crystal, symmetry, system, theory, remark, result, experiment
amorphous InGa3Zn2O8 with an amorphous Al2O3 overlayer, -, Ga atom (bonded to 5 O at 1.88 to 1.96 Å; 5.2 Å into the amorphous InGa3Zn2O8 from the interface) in a stack, HSE, one small model of the interface, ground-state intrinsic atomic orbital charge q_IAO of Ga 1.02 e, -
HfF4(100), -, "reaction Hf* + 4 F* + 4 SiH4(g) → Hf vacancy + HfH4(g) + 4 SiH3F(g) at a top Hf atom (originally bonded to 6 F), 1.52 nm² cell", r²SCAN+rVV10, this method missed its lab check on which materials etch, overall reaction energy per atom removed 8.65 eV, -
am-InGaZnO4, -, "interstitial H (charge 0; as H on metal; nearest metals Zn at 2.0 Å, Ga at 2.3 Å, Ga at 2.5 Å, Zn at 2.6 Å and Zn at 2.7 Å)", HSE06 on r²SCAN geometries, not checked against measurements; a learned potential made the glass; the structure isn't a minimum in HSE06; this form is never the stable one in HSE06, "root-mean-square width of the entire electron spin resonance spectrum arising from indium, gallium and hydrogen hyperfine interactions 21.3 mT; square root of the second central moment of the full EPR spectrum due to In, Ga and H hyperfine interactions without the nucleus contributing most 3.8 mT; participation ratio (PR) of the spin density as a fraction of a roughly 170-atom cell 0.024", -
one H2O molecule on free-standing graphene with a divacancy whose 4 rim atoms are replaced by O, -, -, rev-vdW-DF2 on r²SCAN+rVV10 geometries, r2SCAN+rVV10 missed its lab check on the few such cases measured, E(physisorbed system) − E(clean surface) − E(free adsorbate) -0.227 eV, -
SiCH3* -> CH3* + Si* on Mo3Si(110) with Si termination, -, -, RPBE//rev-vdW-DF2, -, forward activation barrier from the adsorbed reactant 1.19 eV, -
α-quartz SiO2, No. 154, "N_O defect, energetically preferred configuration in each charge state", HSE, not checked against measurements, transition level ε(0/−) measured from the VBM 3.73 eV, -
pair of neutral Li and Ga atoms in vacuum, -, "lowest-lying state found, unrestricted orbitals", scalar-relativistic r²SCAN, -, twice the total spin projection (2S_z) at 0.07 Å 2; twice the total spin projection (2S_z) at 0.1 Å 2; twice the total spin projection (2S_z) at 0.125 Å 2; twice the total spin projection (2S_z) at 0.15 Å 2; twice the total spin projection (2S_z) at 0.2 Å 2; twice the total spin projection (2S_z) at 0.25 Å 2, -
clean Cu(111) surface, -, "(cyclopentadienyl)tris(dimethylamido)hafnium adsorbed on a full inhibitor layer of CF3COOH (bound by CF3COOH → C2O2F3* + ½ H2; 6.1 per nm²), less one molecule per cell,, supercell area of 1.48 nm²", r²SCAN+rVV10, "not checked against measurements; the adsorbed precursor is ionized, so this holds only at about one per cell", molecular ΔE_ads (negative for binding) -0.94 eV, -
α-AlF3(01-12) at its fivefold site, -, "reaction Al* + F* + CH4(g) → Al(CH3)* + HF(g) at a top Al atom (originally bonded to 5 F), 1.92 nm² cell", rev-vdW-DF2//r²SCAN+rVV10, not checked against measurements; a state may be metastable, reaction energy of the ligand's uptake 2.73 eV, -
monoclinic HfO2(-111) hydroxylated to 2.3 bridged and 2.3 terminal OH groups/nm², -, "surface Hf atom (bonded to 6 O, and to O of the adsorbate; 1.9 Å below the adsorbate-free surface's top heavy atom) beside reacted SOCl2 (split into ClOS (on Hf and O) and Cl (on Hf)), θ = 0.76 nm⁻²", HSE06 ΔSCF on r²SCAN+rVV10 geometries, "its lab check passed, but had no case like this; its calibration, in a metal, may not carry over; other products may be lower; less sure for a transition metal in a compound", hafnium 4f7/2 ionisation energy referred to the adsorbate-free surface's vacuum level after calibration against a single measured line 21.47 eV, -
gas-phase dissociation SiCl(NHMe)⁻ → Si(NHMe) + Cl⁻, -, -, ωB97M-V//ωB97X-D3(BJ), not checked against measurements, ΔE of dissociation at 0 K 1.11 eV, -
a-InZnO (In:Zn = 1:5), -, "O atom (bonded to 2 In and 2 Zn; 3.29 Å from the defect) at interstitial H (charge -1; as H on metal; nearest metals Zn at 1.7 Å, Zn at 1.7 Å, In at 2.7 Å, In at 3.0 Å and Zn at 3.0 Å)", LAK on r²SCAN geometries, such values missed their lab check; a learned potential made the glass; usually not the lowest form at this charge, electric quadrupole coupling constant C_Q of the O-17 nucleus 2.17 MHz, -
wurtzite GaN, -, "Ga_i defect, net spin moment: 0 μB for charge +3, 1 μB for charge +2", HSE, from an extrapolated curve; such values missed their lab check, "reorganization energy in charge state +2, from the optimized geometry of charge state +3 0.82 eV; Huang–Rhys factor S for relaxation in charge state +2 from the geometry of charge state +3 26", -
C on N's site in free-standing monolayer ZrNCl (β), -, -, r²SCAN+rVV10, not checked against measurements, formation energy when neutral (from graphite and N2 gas) 4.37 eV, -
cubic TlAuLi2, No. 216, -, r²SCAN, the lattice has imaginary phonons at 295 K in one or more functionals, lattice parameter along the a axis 6.587 angstrom, a = 6.549 Å (diffraction)
5-layer stack of BN in Ab Ca Ab Ca Ab stacking, -, "atomic planes listed from the bottom, A/B/C for anions and a/b/c for cations", rev-vdW-DF2 with spin-orbit coupling, not checked against measurements, change in average atomic-site electrostatic potential from layer 1 to layer 2 (numbered from the bottom up) -102.9 mV; change in average atomic-site electrostatic potential from layer 2 to layer 3 (numbered from the bottom up) 131.7 mV; change in average atomic-site electrostatic potential from layer 3 to layer 4 (numbered from the bottom up) -131.7 mV; change in average atomic-site electrostatic potential from layer 4 to layer 5 (numbered from the bottom up) 102.9 mV, -
a-Ta2O5 slab with 4.7 surface OH per nm², -, "bis(cyclopentadienyl)dimethylhafnium adsorbed, supercell area of 1.27 nm²", transition-state theory on HSE06-D3(BJ)//r²SCAN+rVV10, not checked against measurements; one patch of a glass that a learned potential made; the slab has a lower form, molecular desorption activation energy from the local Arrhenius slope at 250 °C 1.45 eV; log10 of the molecular desorption rate constant in s⁻¹ at 150 °C 1.4; log10 of the molecular desorption rate constant in s⁻¹ at 250 °C 4.7; log10 of the molecular desorption rate constant in s⁻¹ at 350 °C 7.0; log10 of the molecular desorption rate constant in s⁻¹ at 450 °C 8.5, -
gas-phase reaction Te(iBu)Cl → TeCl + iBu, -, -, a collision-limit estimate on ωB97M-V//PBE0-D3(BJ), not checked against measurements; spin-orbit coupling is treated only roughly, "upper-bound log10 k(p→∞) at 200 °C, with k in s⁻¹ -5.1; upper-bound log10 k(p→∞) at 300 °C, with k in s⁻¹ -0.9; upper-bound log10 k(p→∞) at 400 °C, with k in s⁻¹ 2.0", -
"dimerized Si(100) (2×1) with a monolayer of Cl, one on each dimer atom", -, "F atom (bonded to Si of the surface; F-surface Si 1.64 Å) of reacted F2 (split into 2 × F (on Si)), θ = 0.85 nm⁻²", r²SCAN ΔSCF on r²SCAN+rVV10 geometries, not checked against measurements; other products may be lower, chemical shift ΔE_b of the fluorine 1s binding energy relative to fluorine bonded to fluorine in F2 vapour -4.94 eV; initial-state F 1s CLS vs F bonded to F in F2(g) -1.36 eV; ΔBE_final-state(F 1s) relative to F bonded to F in F2(g) -3.58 eV, -
Lu3Ru2Ge3, Cmcm, "r2SCAN structure, axes a < b < c", GGA-PBEsol, -, ballistic conductance per unit area across the (111) plane 0.288 ×10¹⁵ S/m², -
zinc-blende GaAs, F-43m, "P on Ga's site, net spin 0 μB at charge +2 and 1 μB at charge +1", r²SCAN, such values missed their lab check, "emission linewidth at 0 K for electron capture by the +2 charge state 0.13 eV; PL FWHM (0 K, hole capture, initial charge +1) 0.14 eV", -
"GaN (wurtzite), La content 16.7% of cation sites", -, "(0001) film, 0% epitaxial strain, one Ga40La8N48 SQS supercell", r²SCAN+rVV10, not checked against measurements, electromechanical coupling factor kt² 2.2 %, -
a shorted capacitor of polar (Pca21) Hf0.5Zr0.5O2 (001) between W(110) electrodes, -, "8 cation planes thick, ordered alloy, bcc W strained to fit the film, abrupt single-domain model, polarization counted from cubic fluorite, with 1/2 N added for each outermost cation at its top interface, polarized away from the top interface", TASK on r²SCAN+rVV10 geometries, the same calculation in HSE06 missed its lab check, conduction-band offset from the electrode Fermi level (P away from the interface) 2.17 eV; electron SBH at the interface on the head side of the polarization vector 2.28 eV; Φ_p (P pointing away from the interface) 3.18 eV; Φ_p (P pointing toward the interface) 3.07 eV, -
diamond-cubic Ge, -, Al_i defect, r²SCAN with HSE06 band edges + a hydrogenic model with r²SCAN's band mass, "an unsure finite-size correction; a lower state may be missing; spin-orbit coupling matters here, and is left out; too shallow, from the light mass at Γ; this method missed its lab check", transition level ε(+/0) measured from the VBM 0.76 eV; transition level ε(+/0) measured down from the CBM 0.00 eV, -
clean Ir(111) surface, -, "O atom (bonded to Mo, and to Ir of the surface) of intact adsorbed MoO2Cl2, θ = 0.98 nm⁻²", PBEsol ΔSCF on r²SCAN+rVV10 geometries, "its lab check passed, but had no case like this; partly dissociated, with a bond stretched by over 18%; at best metastable, as a reacted form is lower", "O 1s BE (vs. E_F, one-point calibration to experiment) 529.90 eV", -
am-Ga2O3, -, "O atom (bonded to 3 Ga; 2.66 Å from the defect) at an O vacancy (charge +2; the missing O was bonded to 3 Ga; nearest metals Ga at 1.8 Å, Ga at 2.2 Å, Ga at 2.4 Å, Ga at 2.4 Å and Ga at 3.2 Å)", r²SCAN, such values missed their lab check; a learned potential made the glass; includes a lasting rearrangement of the glass, electric quadrupole coupling constant C_Q of the O-17 nucleus 5.85 MHz; quadrupolar asymmetry parameter η_Q 0.06, -
amorphous oxide with a metal composition of In:Ga:Zn = 2:1:2, -, "Zn atom (bonded to 4 O; 3.71 Å from the defect) at interstitial H (charge -1; as a hydroxyl; nearest metals Ga at 2.4 Å, Zn at 2.4 Å, Zn at 2.6 Å, Zn at 2.7 Å and Zn at 2.9 Å)", r²SCAN, "such values missed their lab check; a learned potential made the glass; metals trap two of the electrons, and in HSE06 such forms are almost never as stable as charge +1; includes a lasting rearrangement of the glass", ⁶⁷Zn quadrupolar coupling constant C_Q -9.6 MHz; quadrupolar asymmetry parameter η_Q 0.89, -
Si(001)-(2×1):Cl, -, "reaction AsH3(g) + Cl* → AsH2* + HCl(g) (exchange with a surface group; the two bonds swap partners) at a surface Ge atom next to Si, simulation cell of area 2.36 nm²", r²SCAN+rVV10, -, length of the newly formed As–Ge bond in the product 2.44 angstrom, -
intermediate in the aqueous cleavage of the Si-N bond of Si(NHSiH3)3-NH2 (a cluster model of silicon nitride) by two HF, -, "3 further explicit waters, etchant at 1 mol/L, its parts already together, associative path; at this point: adduct", B3LYP-D4/C-PCM, -, "distance between the central Si and the leaving N 1.991 angstrom; interatomic distance between Si and F in the new bond 1.745 angstrom; ∠(new bond, bond to LG) 180 degrees", -
gaseous ReCl3, -, name: rhenium trichloride, ωB97M-V without VV10//ωB97X-D3(BJ), not checked against measurements, rotationally averaged electronic polarisability in the static limit 12.4 Å3, -
P6_3mc ZnO, -, "film orientation (0001), biaxial strain -3%, switching path: uniform, via layered hexagonal", HSE06 on r²SCAN+rVV10 geometries, -, calculated E_g (at the transition state) 2.9 eV, -
amorphous In-Ga oxide (In:Ga = 3:1), -, "O atom (bonded to 3 In; 2.76 Å from the defect) at an O vacancy holding one H (charge +1; as H on metal; the missing O was bonded to 3 In; nearest metals In at 2.0 Å, In at 2.1 Å, In at 2.2 Å, In at 3.7 Å and In at 3.7 Å)", LAK on r²SCAN geometries, such values missed their lab check; a learned potential made the glass, electric quadrupole coupling constant C_Q of the O-17 nucleus 5.68 MHz, -